DFT results

r2SCAN predicts that Cd<sub>2</sub>TeSe (I-42d, tetragonal) has a r2SCAN+rVV10 band gap at 300 K of 0.91 eV.
r2SCAN gives AlSb (F-43m, cubic) a r2SCAN+rVV10 band gap at 300 K of 1.31 eV. Measurements on it find a band gap of 1.65 eV (indirect).
r2SCAN predicts that GaCdSbTe (R3m, rhombohedral) has a r2SCAN+rVV10 band gap at 300 K of 0.24 eV.
r2SCAN gives CuGaTeSe (Cc) a r2SCAN+rVV10 band gap at 300 K of 0.58 eV. In experiments on CuGaTeSe (I-42d), the band gap is 1.5 eV (film, optical transmittance and reflectance).
r2SCAN gives In<sub>2</sub>CdSe<sub>4</sub> (I-42m, tetragonal) a r2SCAN+rVV10 band gap at 300 K of 1.02 eV. Measurements on In2CdSe4 (phase not stated) find a band gap of 1.51 eV (indirect).